[Tersoff (force field)] SiC (P3m1), +2% uniaxial strain along [1-100]: volume = 11 Å³/atom [experimental value: unstrained SiC (R3m): volume 10.35 Å³/atom (diffraction)]
[PET-OMAD-S (machine-learned potential)] BAlP2 (P3m1): volume = 16 Å³/atom
[r2SCAN] Sc2InAlN4 (Cmmm): volume = 11 Å³/atom
[LDA] AlB2-type YB2 (P6/mmm): volume = 12 Å³/atom [experimental value: volume 11.98 Å³/atom (diffraction)]
[PBEsol] zinc-blende BeS, +0.5% uniaxial strain along [110]: volume = 14 Å³/atom
[PET-OMAD-S (machine-learned potential)] Ga2PN (P3m1): volume = 15 Å³/atom
[r2SCAN] NbWCN (P3m1): volume = 11 Å³/atom
[PET-OMAD-S (machine-learned potential)] Ba4SO3 (Pm-3m): volume = 24 Å³/atom
[LDA] A15 V3Au (Pm-3n): volume = 14 Å³/atom [experimental value: V3Au (Pm-3m): volume 15.57 Å³/atom (diffraction)]
[PET-OMAD-S (machine-learned potential)] PtAs2 (Pa-3): volume = 18 Å³/atom [experimental value: volume 17.70 Å³/atom (diffraction)]
[PET-OMAD-S (machine-learned potential)] Mg2HgSeTe2 (I-4m2): volume = 31 Å³/atom
[PET-OMAD-S (machine-learned potential)] fcc Zr: volume = 22 Å³/atom [experimental value: Zr (Im-3m): volume 23.72 Å³/atom (diffraction)]
[PBEsol] bcc Nb, at 2 GPa: volume = 17 Å³/atom [experimental value: Nb (Im-3m) at ambient pressure: volume 18.07 Å³/atom (diffraction)]
[PBEsol] ZrTi2C3 (P-3m1): volume = 11 Å³/atom
[PBEsol] antifluorite Mg2Sn, at 0.5 GPa: volume = 25 Å³/atom [experimental value: Mg2Sn (Fm-3m) at ambient pressure: volume 25.80 Å³/atom (diffraction)]
[PBE] zinc-blende ZnS (F-43m): volume = 20 Å³/atom [experimental value: volume 19.84 Å³/atom (diffraction)]
[PET-OMAD-S (machine-learned potential)] matlockite-type PbFBr: volume = 22 Å³/atom [experimental value: volume 22.10 Å³/atom (diffraction)]
[PBEsol] AlBN2 (P-4m2), +2% biaxial strain in the (110) plane: volume = 8 Å³/atom
[PBEsol] NaCl-type KBr: volume = 35 Å³/atom [experimental value: volume 35.94 Å³/atom (diffraction)]
[PBEsol] α-B6O, -1% biaxial strain in the (0001) plane: volume = 7 Å³/atom [experimental value: unstrained B6O (R-3m): volume 7.34 Å³/atom (diffraction)]
[PBEsol] TlCd (P4/mmm): volume = 25 Å³/atom
[MEAM (force field)] hcp Ti, at 10 GPa: volume = 16 Å³/atom [experimental value: Ti (P63/mmc) at ambient pressure: volume 17.66 Å³/atom (diffraction)]
[PET-OMat-S (machine-learned potential)] C (Fd-3m): volume = 6 Å³/atom [experimental value: volume 5.67 Å³/atom (diffraction)]
[MACE-MPA-0 (machine-learned potential)] hexagonal diamond Si (P63/mmc): volume = 21 Å³/atom [experimental value: Si (Fd-3m): volume 20.02 Å³/atom (298 K, diffraction)]
[PET-OMat-S (machine-learned potential)] GaAlN2 (P4/mmm), +0.75% uniaxial strain along [110]: volume = 9 Å³/atom
[r2SCAN] galena (PbS) (Fm-3m), +1% biaxial strain in the (001) plane: volume = 27 Å³/atom [experimental value: unstrained PbS (Fm-3m): volume 25.86 Å³/atom (120 K, diffraction)]
[PET-OMAD-S (machine-learned potential)] TiW2 (I4/mmm): volume = 16 Å³/atom
[r2SCAN] TaTiC2 (P4/mmm), 1 + 1 superlattice: volume = 11 Å³/atom
[r2SCAN] Si2GeSn (Fmm2), -0.5% uniaxial strain along [010]: volume = 25 Å³/atom
[r2SCAN] GaBAs2 (P-4m2), -2.4% biaxial strain in the (001) plane: volume = 17 Å³/atom
[AM05] YB6 (Pm-3m), at 10 GPa: volume = 9 Å³/atom
[LDA] NaBiS2 (R-3m): volume = 23 Å³/atom